First-principles data

In the lab, VSi2 (P6422) shows a longitudinal speed of sound of 8.76 km/s (by ultrasonic measurement), a transverse speed of sound of 5.54 km/s (by ultrasonic measurement) and a Debye temperature of 665 K (calorimetric, low-temperature specific heat). LAK predicts that C40 vanadium disilicide has a longitudinal speed of sound of 9.33 km/s, a transverse speed of sound of 5.92 km/s and a Debye temperature of 832 K.